Relaxed structures from a DFT study of Cu on Hf's site in HfSiO4 (I41/amd)

They can include metastable forms and reference structures, such as a clean host or a free molecule. Learned potentials proposed many of the starting structures, and made any amorphous part.

A periodic cell (CuHf41O168Si42, charge -1, atomic moments summing to 1.9 μB), relaxed in r2SCAN:
252
Lattice="-13.1625 0 5.9708 -6.5812 -13.1625 0 3.2906 3.2906 14.927" pbc="T T T"
O -4.566 -8.226 0.343
Si -3.289 -4.936 0.748
O -6.582 -10.283 1.092
O -6.581 -12.712 1.175
O -9.874 -12.737 1.824
O -3.287 -6.145 1.833
O -3.29 -3.715 1.823
Si -6.583 -11.447 2.221
Si -6.582 -5.006 2.219
Hf -3.29 -1.644 2.241
O -5.366 -1.648 2.652
O -1.215 -1.638 2.653
O -7.893 -8.228 2.832
O -5.275 -8.228 2.831
O -11.949 -11.527 3.323
O -7.796 -11.482 3.316
O -7.796 -4.97 3.314
O -5.37 -4.97 3.314
Hf -9.868 -11.505 3.731
Si -6.584 -8.227 3.737
Hf -9.869 -4.95 3.732
Hf -3.296 -4.947 3.727
Si -6.582 -1.653 3.732
O -9.872 -2.864 4.144
O -3.291 -2.862 4.143
O -3.289 -0.427 4.144
O -9.933 -9.458 4.176
O -9.933 -6.996 4.176
O -3.241 -6.994 4.175
O -13.167 -9.443 4.812
O -13.167 -7.01 4.812
O -6.582 -2.87 4.808
O -6.585 -0.435 4.811
O 0.001 -0.42 4.812
O -6.586 -9.44 4.857
O -6.586 -7.014 4.854
Hf -13.162 -11.516 5.225
Hf -6.583 -11.492 5.221
Si -9.905 -8.227 5.234
Hf -6.584 -4.96 5.217
Hf -13.162 -4.935 5.226
Si -9.873 -1.648 5.224
Si -3.289 -1.645 5.221
O -17.66 -11.528 5.629
O -15.235 -11.515 5.637
O -11.094 -11.532 5.647
O -8.658 -11.522 5.64
O -11.095 -4.921 5.646
O -8.659 -4.931 5.638
O -4.506 -4.929 5.635
O -2.065 -4.92 5.642
O -15.283 -8.225 6.289
O -11.114 -8.227 6.327
O -8.684 -8.227 6.314
O -4.497 -8.227 6.312
O -11.089 -1.644 6.305
O -8.657 -1.647 6.304
O -4.505 -1.644 6.303
O -2.073 -1.644 6.303
Si -16.452 -11.515 6.719
Si -9.874 -11.52 6.719
Hf -13.203 -8.225 6.723
Hf -6.591 -8.226 6.705
Si -9.874 -4.931 6.719
Si -3.288 -4.932 6.708
Hf -6.581 -1.65 6.713
Hf -13.163 -1.63 6.725
O -13.171 -10.304 7.131
O -6.585 -10.302 7.145
O -6.588 -6.151 7.138
O -13.17 -6.145 7.131
O -13.164 -3.71 7.134
O -6.586 -3.716 7.128
O -6.584 0.425 7.132
O 0.001 0.426 7.136
O -16.45 -10.306 7.804
O -9.876 -10.306 7.803
O -9.877 -6.146 7.801
O -3.286 -6.148 7.79
O -9.871 -3.716 7.801
O -3.288 -3.717 7.791
O -9.871 0.427 7.795
O -3.289 0.427 7.801
Si -13.167 -11.52 8.211
Hf -16.536 -8.226 8.22
Hf -9.887 -8.226 8.208
Hf -3.296 -8.229 8.207
Si -13.165 -4.929 8.21
Si -6.585 -4.932 8.206
Hf -9.87 -1.64 8.212
Hf -3.289 -1.643 8.209
Si -0.002 1.642 8.215
O -14.396 -8.226 8.61
O -11.959 -8.226 8.632
O -7.808 -8.228 8.624
O -5.367 -8.226 8.624
O -11.944 -1.639 8.624
O -7.796 -1.643 8.622
O -5.363 -1.645 8.622
O -1.214 -1.646 8.621
O -18.533 -11.482 9.287
O -14.378 -11.526 9.295
O -11.948 -11.517 9.29
O -14.377 -4.924 9.293
O -11.946 -4.932 9.29
O -7.799 -4.93 9.29
O -5.365 -4.931 9.277
O -1.218 1.64 9.296
O 1.215 1.641 9.296
Hf -16.46 -11.503 9.702
Si -13.188 -8.226 9.697
Si -6.588 -8.228 9.697
Hf -9.871 -4.935 9.703
Hf -3.283 -4.936 9.668
Si -13.161 -1.634 9.703
Si -6.579 -1.644 9.701
Si 0.003 -1.644 9.701
Hf -3.292 1.646 9.706
O -16.403 -9.458 10.145
O -9.878 -9.445 10.12
O -9.877 -7.008 10.119
O -3.289 -7.01 10.11
O -9.871 -2.86 10.118
O -3.286 -2.861 10.11
O -9.871 -0.426 10.116
O -3.291 -0.43 10.117
O -13.174 -9.441 10.784
O -6.585 -9.443 10.781
O -13.174 -7.01 10.783
O -6.586 -7.01 10.777
O -13.158 -2.854 10.781
O -6.583 -2.862 10.778
O -6.576 -0.43 10.783
O -0.001 -0.429 10.782
Hf -13.168 -11.516 11.196
Si -16.443 -8.226 11.2
Si -9.874 -8.226 11.196
Si -3.291 -8.224 11.195
Hf -13.16 -4.934 11.193
Hf -6.583 -4.937 11.188
Si -9.868 -1.642 11.195
Si -3.289 -1.647 11.196
Hf -0.002 1.646 11.198
O -17.67 -11.523 11.611
O -15.233 -11.53 11.618
O -11.081 -4.935 11.611
O -8.649 -4.936 11.609
O -4.503 -4.936 11.561
O -2.064 -4.936 11.559
O -4.509 1.639 11.613
O -2.077 1.64 11.614
O 2.074 1.652 11.614
O -15.234 -8.227 12.294
O -11.088 -8.226 12.277
O -8.655 -8.226 12.274
O -4.509 -8.223 12.271
O -11.084 -1.644 12.276
O -8.652 -1.645 12.274
O -4.507 -1.65 12.272
O -2.071 -1.647 12.272
Si -3.283 -4.936 12.617
Hf -13.165 -8.225 12.688
Hf -6.578 -8.222 12.688
Si -9.863 -4.937 12.691
Hf -0.002 -1.65 12.69
Hf -13.159 -1.639 12.685
Hf -6.576 -1.649 12.69
Si -9.873 1.641 12.69
Si -3.293 1.639 12.694
O -13.161 -10.301 13.104
O -6.585 -10.301 13.1
O -13.145 -6.15 13.098
O -6.546 -6.148 13.091
O -13.143 -3.716 13.098
O -6.546 -3.723 13.092
O -6.582 0.429 13.102
O 0.003 0.431 13.1
O -3.286 -6.164 13.679
O -3.286 -3.707 13.678
O -16.455 -10.306 13.772
O -9.874 -10.304 13.77
O -9.858 -6.155 13.768
O -9.857 -3.72 13.768
O -9.873 0.426 13.773
O -3.292 0.425 13.779
Hf -9.87 -8.23 14.182
Hf -3.291 -8.22 14.212
Si -13.137 -4.933 14.177
Si -6.516 -4.936 14.184
Hf -3.29 -1.652 14.212
Hf -9.868 -1.647 14.182
Si -6.582 1.644 14.182
Si -0.001 1.646 14.181
O -14.378 -8.227 14.597
O -11.944 -8.23 14.595
O -7.8 -8.224 14.593
O -5.375 -8.237 14.585
O -11.943 -1.643 14.594
O -7.799 -1.65 14.595
O -5.374 -1.635 14.587
O -1.206 -1.634 14.585
O -14.362 -4.933 15.243
O -7.751 -4.937 15.244
O -11.922 -4.936 15.258
O -5.304 -4.936 15.272
Cu -3.289 -4.937 15.302
O -7.799 1.644 15.262
O -5.366 1.643 15.262
O -1.218 1.644 15.26
O 1.215 1.649 15.261
Si -13.161 -8.229 15.674
Si -6.583 -8.225 15.676
Hf -9.828 -4.939 15.679
Si -6.582 -1.648 15.677
Hf -9.874 1.647 15.677
Hf -3.291 1.63 15.68
O -3.291 -2.879 16.018
O -16.453 -9.443 16.088
O -9.873 -9.45 16.087
O -9.866 -7.016 16.086
O -9.866 -2.86 16.086
O -9.872 -0.427 16.091
O -3.291 -0.449 16.101
O -13.155 -7.01 16.749
O -13.155 -2.863 16.747
O -13.163 -9.445 16.753
O -6.587 -7.016 16.761
O -6.586 -2.857 16.761
O -6.584 -0.426 16.751
Si -9.871 -8.232 17.167
Hf -13.141 -4.937 17.157
Hf -6.502 -4.937 17.18
Si -9.871 -1.645 17.169
Hf -6.582 1.642 17.169
O -11.079 -4.937 17.579
O -8.647 -4.937 17.568
O -4.507 1.641 17.578
O -8.658 1.651 17.584
O -15.236 -8.224 18.243
O -11.091 -8.228 18.244
O -11.091 -1.647 18.244
O -8.658 -1.638 18.251
Hf -13.165 -8.223 18.661
Si -9.856 -4.936 18.656
Si -9.873 1.652 18.666
O -13.191 -6.149 19.062
O -13.192 -3.723 19.061
O -6.58 2.859 19.07
O -9.876 0.433 19.742
O -9.872 2.866 19.751
Si -13.223 -4.936 20.153
O -11.944 -1.647 20.564

A periodic cell (CuHf41O168Si42, charge +1, atomic moments summing to 1.9 μB), relaxed in r2SCAN:
252
Lattice="-13.1625 0 5.9708 -6.5812 -13.1625 0 3.2906 3.2906 14.927" pbc="T T T"
Si -3.293 -4.949 0.753
O -6.604 -10.238 1.142
O -6.589 -12.687 1.172
O -9.883 -12.728 1.831
O -3.288 -3.725 1.825
O -3.337 -6.159 1.851
Si -6.596 -11.454 2.238
Si -6.6 -4.991 2.226
Hf -3.292 -1.639 2.233
O -5.356 -8.216 2.622
O -1.218 -1.63 2.643
O -5.368 -1.648 2.651
O -7.826 -8.23 2.775
O -11.962 -11.498 3.328
O -7.806 -11.475 3.328
O -5.379 -11.486 3.324
O -7.803 -4.959 3.322
O -5.378 -4.965 3.307
Hf -9.881 -11.514 3.733
Hf -9.876 -4.928 3.731
Hf -3.303 -4.912 3.729
Si -6.584 -1.646 3.731
Si -6.528 -8.222 3.772
O -9.889 -9.437 4.149
O -9.883 -7.005 4.148
O -9.873 -2.858 4.147
O -3.297 -2.853 4.137
O -3.297 -0.421 4.141
O -3.273 -7.01 4.184
O -13.227 -9.422 4.836
O -6.526 -9.437 4.833
O -13.233 -7.023 4.828
O -6.533 -7.003 4.829
O -6.581 -2.86 4.812
O -6.591 -0.427 4.809
O -0.001 -0.42 4.803
Hf -13.182 -11.523 5.225
Hf -6.587 -11.518 5.226
Si -9.87 -8.221 5.223
Hf -13.171 -4.921 5.221
Hf -6.584 -4.923 5.226
Si -9.872 -1.639 5.224
Si -3.295 -1.636 5.22
O -17.684 -11.488 5.636
O -15.255 -11.476 5.643
O -11.104 -11.502 5.643
O -8.666 -11.509 5.637
O -11.096 -4.943 5.64
O -8.658 -4.935 5.637
O -4.504 -4.928 5.626
O -2.069 -4.929 5.626
O -11.1 -8.22 6.297
O -8.656 -8.222 6.302
O -4.501 -8.222 6.331
O -11.089 -1.638 6.304
O -8.656 -1.638 6.306
O -4.511 -1.637 6.3
O -2.076 -1.64 6.294
O -15.72 -8.209 6.357
Si -16.475 -11.481 6.723
Si -9.882 -11.509 6.717
Hf -13.118 -8.221 6.697
Hf -6.574 -8.22 6.744
Si -9.875 -4.933 6.715
Si -3.285 -4.933 6.704
Hf -13.164 -1.625 6.717
Hf -6.582 -1.64 6.722
O -13.188 -10.28 7.134
O -6.591 -10.293 7.134
O -13.18 -6.161 7.125
O -6.576 -6.144 7.136
O -13.169 -3.718 7.122
O -6.575 -3.714 7.134
O -6.59 0.443 7.124
O 0 0.44 7.12
O -16.512 -10.27 7.82
O -9.877 -10.29 7.795
O -9.873 -6.153 7.793
O -3.289 -6.149 7.789
O -9.873 -3.715 7.793
O -3.292 -3.715 7.781
O -3.299 0.437 7.799
O -9.879 0.454 7.796
Si -13.174 -11.507 8.209
Si -6.586 -11.513 8.209
Hf -9.853 -8.223 8.221
Hf -3.284 -8.233 8.228
Si -13.169 -4.934 8.201
Si -6.576 -4.928 8.218
Hf -9.871 -1.636 8.201
Hf -3.288 -1.637 8.201
Hf -16.398 -8.216 8.345
O -14.355 -8.224 8.586
O -11.938 -8.226 8.602
O -7.793 -8.21 8.628
O -5.367 -8.224 8.629
O -11.946 -1.629 8.611
O -7.794 -1.634 8.625
O -5.362 -1.648 8.62
O -1.214 -1.615 8.597
O -14.392 -11.509 9.286
O -11.954 -11.506 9.286
O -14.389 -4.942 9.276
O -11.948 -4.936 9.277
O -7.793 -4.929 9.294
O -5.359 -4.932 9.302
O -1.223 1.644 9.287
O 1.214 1.65 9.286
Hf -16.47 -11.53 9.706
Si -13.142 -8.227 9.692
Si -6.579 -8.216 9.713
Hf -9.865 -4.93 9.695
Hf -3.278 -4.932 9.659
Si -13.163 -1.634 9.69
Si -6.575 -1.644 9.703
Si 0.004 -1.622 9.673
Hf -3.294 1.644 9.703
O -9.869 -9.441 10.113
O -9.866 -7.01 10.112
O -3.324 -7.02 10.126
O -9.867 -2.859 10.105
O -3.248 -2.861 10.093
O -9.87 -0.428 10.107
O -3.317 -0.432 10.127
O -16.434 -9.434 10.155
O -13.165 -9.443 10.767
O -6.604 -9.441 10.777
O -13.163 -7.009 10.76
O -6.567 -6.999 10.792
O -13.163 -2.855 10.761
O -6.579 -2.857 10.788
O -6.553 -0.432 10.789
O 0.007 -0.416 10.768
Si -3.301 -8.26 11.189
Si -16.44 -8.223 11.245
Si -9.863 -8.225 11.195
Hf -13.155 -4.928 11.171
Hf -6.572 -4.926 11.212
Si -3.275 -1.661 11.191
Si -9.865 -1.646 11.188
Hf -6.584 1.642 11.193
Hf 0.001 1.659 11.191
O -2.049 -5.032 11.489
O -17.669 -11.523 11.603
O -15.236 -11.527 11.605
O -11.074 -4.933 11.594
O -8.64 -4.933 11.607
O -4.476 -4.804 11.632
O -4.507 1.644 11.611
O -2.076 1.64 11.608
O 2.074 1.646 11.603
O -4.532 -8.333 12.243
O -15.219 -8.223 12.299
O -11.083 -8.228 12.268
O -8.651 -8.223 12.276
O -4.463 -1.747 12.315
O -11.082 -1.643 12.263
O -8.648 -1.646 12.268
O -2.059 -1.615 12.268
Si -3.224 -5.11 12.595
Hf -13.148 -8.23 12.687
Hf -6.574 -8.229 12.694
Si -9.86 -4.935 12.679
Hf -6.578 -1.652 12.694
Hf -13.159 -1.634 12.669
Hf 0.011 -1.607 12.654
Si -9.871 1.641 12.684
Si -3.29 1.649 12.688
O -13.16 -10.306 13.094
O -6.597 -10.3 13.099
O -13.141 -6.152 13.066
O -6.532 -6.148 13.109
O -13.142 -3.71 13.067
O -6.557 -3.721 13.121
O -6.569 0.423 13.099
O 0.004 0.437 13.101
O -3.376 -6.331 13.555
O -2.751 -3.85 13.69
O -16.452 -10.302 13.757
O -9.87 -10.306 13.775
O -9.861 -6.15 13.761
O -9.859 -3.72 13.762
O -9.869 0.426 13.765
O -3.291 0.426 13.773
Si -13.141 -4.93 14.133
Hf -9.866 -8.227 14.177
Hf -3.311 -8.233 14.173
Si -6.519 -4.941 14.202
Hf -9.866 -1.645 14.172
Hf -3.272 -1.598 14.199
Si -6.577 1.641 14.178
Si -0.005 1.652 14.182
O -14.37 -8.222 14.596
O -11.939 -8.232 14.581
O -7.807 -8.219 14.598
O -5.38 -8.241 14.592
O -11.94 -1.626 14.57
O -7.789 -1.648 14.589
O -5.356 -1.647 14.589
O -1.213 -1.648 14.592
O -1.846 -4.537 14.66
O -14.362 -4.93 15.199
O -11.93 -4.936 15.223
O -7.766 -4.946 15.265
O -5.336 -4.914 15.323
O -7.794 1.641 15.257
O -5.359 1.639 15.258
O -1.222 1.641 15.262
O 1.211 1.653 15.262
Si -13.149 -8.234 15.669
Si -6.59 -8.223 15.676
Hf -9.857 -4.939 15.654
Si -6.575 -1.648 15.672
Hf -9.871 1.638 15.665
Hf -3.293 1.652 15.687
O -3.361 -2.895 16.036
O -16.445 -9.454 16.055
O -9.878 -9.442 16.094
O -9.875 -7.007 16.083
Cu -3.482 -4.955 16.06
O -9.87 -2.871 16.081
O -3.284 -0.462 16.082
O -9.864 -0.436 16.08
O -13.146 -9.45 16.747
O -13.138 -7.013 16.738
O -13.162 -2.849 16.698
O -6.592 -7.008 16.761
O -6.594 -2.859 16.759
O -6.577 -0.431 16.752
Hf -13.15 -4.929 17.075
Si -9.884 -8.22 17.169
Hf -6.617 -4.932 17.168
Si -9.867 -1.651 17.158
Hf -6.585 1.645 17.163
O -11.105 -4.952 17.556
O -8.676 -4.933 17.593
O -8.657 1.642 17.577
O -4.507 1.635 17.575
O -15.231 -8.296 18.215
O -8.661 -1.659 18.249
O -11.086 -1.641 18.236
O -11.1 -8.213 18.252
Hf -13.184 -8.227 18.654
Si -9.912 -4.936 18.653
Si -9.874 1.644 18.657
O -13.294 -6.13 19.036
O -13.16 -3.678 18.955
O -6.578 2.868 19.072
O -9.878 0.425 19.735
O -9.872 2.846 19.753
Si -13.39 -4.855 20.01
O -11.951 -1.667 20.566

A periodic cell (CuHf41O168Si42, charge -2, atomic moments summing to 1 μB), relaxed in r2SCAN with forces of up to 0.10 eV/Å left:
252
Lattice="-13.1625 0 5.9708 -6.5812 -13.1625 0 3.2906 3.2906 14.927" pbc="T T T"
O -4.541 -8.226 0.388
Si -3.29 -4.935 0.747
O -6.582 -10.295 1.098
O -6.581 -12.731 1.187
O -9.87 -12.738 1.823
O -3.281 -6.139 1.839
O -3.292 -3.714 1.824
Si -6.583 -11.461 2.216
Si -6.581 -4.993 2.216
Hf -3.29 -1.644 2.24
O -5.361 -1.644 2.655
O -1.217 -1.643 2.655
O -7.894 -8.228 2.848
O -5.275 -8.227 2.847
O -11.951 -11.531 3.321
O -7.794 -11.486 3.319
O -7.793 -4.966 3.319
O -5.37 -4.967 3.32
Hf -9.867 -11.504 3.729
Hf -9.866 -4.95 3.731
Hf -3.297 -4.947 3.731
Si -6.581 -1.652 3.73
Si -6.585 -8.227 3.752
O -9.871 -2.866 4.145
O -3.29 -2.863 4.145
O -3.287 -0.426 4.145
O -9.933 -9.46 4.177
O -9.932 -6.994 4.177
O -3.241 -6.992 4.177
O -13.162 -9.442 4.809
O -13.161 -7.007 4.81
O -6.581 -2.867 4.809
O -6.584 -0.434 4.811
O 0.001 -0.423 4.811
O -6.586 -9.441 4.866
O -6.586 -7.013 4.864
Hf -13.164 -11.514 5.221
Hf -6.583 -11.495 5.218
Si -9.902 -8.227 5.231
Hf -6.581 -4.957 5.218
Hf -13.164 -4.929 5.226
Si -9.871 -1.648 5.222
Si -3.288 -1.645 5.222
O -17.656 -11.531 5.625
O -15.232 -11.516 5.64
O -11.095 -11.53 5.644
O -8.658 -11.52 5.64
O -11.094 -4.919 5.647
O -8.657 -4.931 5.641
O -4.504 -4.929 5.64
O -2.065 -4.921 5.646
O -15.262 -8.225 6.282
O -11.11 -8.225 6.326
O -8.682 -8.226 6.313
O -4.498 -8.227 6.312
O -11.084 -1.646 6.305
O -8.654 -1.647 6.302
O -4.505 -1.644 6.301
O -2.071 -1.644 6.302
Si -16.454 -11.516 6.717
Si -9.875 -11.519 6.716
Hf -13.202 -8.222 6.719
Hf -6.59 -8.225 6.713
Si -9.873 -4.931 6.719
Si -3.287 -4.932 6.717
Hf -6.58 -1.65 6.712
Hf -13.163 -1.613 6.714
O -13.168 -10.302 7.13
O -6.586 -10.303 7.146
O -13.166 -6.143 7.132
O -6.589 -6.15 7.142
O -13.163 -3.706 7.133
O -6.586 -3.715 7.128
O -6.584 0.426 7.132
O 0.001 0.425 7.134
O -16.446 -10.313 7.808
O -9.877 -10.305 7.799
O -3.286 -6.15 7.794
O -9.877 -6.146 7.801
O -9.869 -3.716 7.801
O -3.288 -3.714 7.794
O -9.873 0.425 7.794
O -3.29 0.427 7.794
Si -13.167 -11.518 8.209
Hf -16.533 -8.225 8.207
Hf -9.887 -8.226 8.206
Hf -3.295 -8.226 8.209
Si -13.163 -4.924 8.209
Si -6.585 -4.93 8.21
Hf -9.873 -1.641 8.211
Hf -3.289 -1.646 8.212
Si -0.002 1.64 8.214
O -14.394 -8.225 8.609
O -11.957 -8.225 8.633
O -7.81 -8.225 8.624
O -5.371 -8.227 8.624
O -11.942 -1.643 8.627
O -7.798 -1.647 8.621
O -5.367 -1.644 8.62
O -1.21 -1.646 8.62
O -18.534 -11.486 9.29
O -14.379 -11.523 9.292
O -11.948 -11.515 9.287
O -14.374 -4.922 9.294
O -11.944 -4.93 9.29
O -7.799 -4.928 9.291
O -5.364 -4.929 9.276
O -1.219 1.636 9.292
O 1.215 1.64 9.292
Hf -16.462 -11.502 9.701
Si -13.188 -8.226 9.696
Si -6.59 -8.227 9.7
Hf -9.864 -4.935 9.707
Hf -3.284 -4.937 9.701
Si -13.161 -1.637 9.701
Si -6.582 -1.645 9.701
Si 0.006 -1.645 9.702
Hf -3.292 1.644 9.703
O -16.404 -9.459 10.147
O -9.877 -9.445 10.118
O -9.875 -7.009 10.12
O -3.289 -7.023 10.107
O -9.869 -2.86 10.119
O -3.287 -2.848 10.107
O -9.869 -0.426 10.116
O -3.292 -0.425 10.099
O -13.175 -9.442 10.782
O -6.598 -9.448 10.774
O -13.174 -7.009 10.781
O -6.589 -7.011 10.779
O -13.157 -2.856 10.781
O -6.585 -2.861 10.78
O -6.59 -0.425 10.774
O 0.013 -0.425 10.775
Si -16.444 -8.226 11.199
Si -9.871 -8.228 11.196
Si -3.291 -8.239 11.192
Hf -13.16 -4.934 11.194
Hf -6.557 -4.937 11.2
Si -9.866 -1.641 11.196
Si -3.289 -1.634 11.194
Hf -6.586 1.644 11.194
Hf -0.001 1.645 11.198
O -2.069 -4.936 11.548
O -17.671 -11.526 11.611
O -15.234 -11.531 11.615
O -11.079 -4.936 11.61
O -8.646 -4.937 11.612
O -4.499 -4.936 11.551
O -4.509 1.637 11.609
O -2.079 1.636 11.609
O 2.076 1.656 11.61
O -4.523 -8.274 12.244
O -4.521 -1.599 12.246
O -2.057 -1.597 12.246
O -15.233 -8.227 12.293
O -11.089 -8.23 12.273
O -8.654 -8.228 12.274
O -11.084 -1.644 12.273
O -8.65 -1.646 12.275
Hf -13.166 -8.225 12.688
Hf -6.568 -8.22 12.688
Si -9.86 -4.94 12.691
Si -3.283 -4.936 12.655
Hf -6.565 -1.652 12.69
Hf -0.011 -1.653 12.691
Hf -13.159 -1.642 12.684
Si -9.873 1.639 12.688
Si -3.293 1.626 12.695
O -13.161 -10.301 13.102
O -6.591 -10.302 13.098
O -13.145 -6.15 13.097
O -6.54 -6.147 13.102
O -13.143 -3.718 13.097
O -6.541 -3.725 13.102
O -6.589 0.43 13.097
O 0.01 0.431 13.097
O -3.285 -6.237 13.58
O -3.285 -3.635 13.58
O -16.455 -10.306 13.765
O -9.874 -10.308 13.763
O -9.865 -6.159 13.766
O -9.864 -3.72 13.766
O -9.873 0.424 13.77
O -3.292 0.419 13.781
Hf -9.868 -8.236 14.181
Hf -3.29 -8.159 14.19
Si -13.139 -4.934 14.179
Si -6.509 -4.936 14.205
Hf -9.865 -1.65 14.182
Hf -3.288 -1.714 14.191
Si -6.583 1.642 14.18
Si 0 1.645 14.179
O -14.374 -8.227 14.595
O -11.943 -8.228 14.59
O -7.801 -8.226 14.595
O -5.377 -8.239 14.581
O -11.941 -1.646 14.591
O -7.8 -1.648 14.597
O -5.376 -1.633 14.582
O -1.202 -1.633 14.582
O -14.365 -4.933 15.24
O -7.774 -4.937 15.239
O -11.925 -4.937 15.259
O -5.33 -4.936 15.317
O -7.8 1.643 15.258
O -5.368 1.641 15.259
O -1.216 1.644 15.259
O 1.214 1.647 15.26
Cu -3.289 -4.937 15.595
Si -13.157 -8.228 15.673
Si -6.58 -8.226 15.673
Hf -9.836 -4.942 15.68
Si -6.579 -1.646 15.675
Hf -9.874 1.647 15.675
Hf -3.291 1.612 15.671
O -3.29 -2.868 16.026
O -9.874 -9.454 16.085
O -16.453 -9.449 16.069
O -9.87 -7.02 16.086
O -9.868 -2.859 16.087
O -9.873 -0.429 16.089
O -3.289 -0.433 16.113
O -13.149 -9.449 16.745
O -13.153 -2.862 16.749
O -13.152 -7.012 16.75
O -6.592 -7.023 16.764
O -6.591 -2.85 16.765
O -6.58 -0.424 16.75
Si -9.874 -8.238 17.165
Hf -13.168 -4.937 17.168
Hf -6.508 -4.936 17.165
Si -9.873 -1.645 17.17
Hf -6.58 1.644 17.168
O -11.086 -4.936 17.583
O -8.651 -4.937 17.567
O -4.508 1.642 17.58
O -8.656 1.652 17.581
O -15.221 -8.275 18.215
O -11.092 -8.23 18.245
O -11.092 -1.646 18.246
O -8.658 -1.635 18.25
Hf -13.176 -8.221 18.66
Si -9.861 -4.934 18.654
Si -9.872 1.664 18.666
O -13.199 -6.149 19.072
O -13.199 -3.724 19.072
O -6.573 2.858 19.069
O -9.874 0.437 19.736
O -9.871 2.871 19.752
Si -13.233 -4.936 20.173
O -11.941 -1.645 20.568
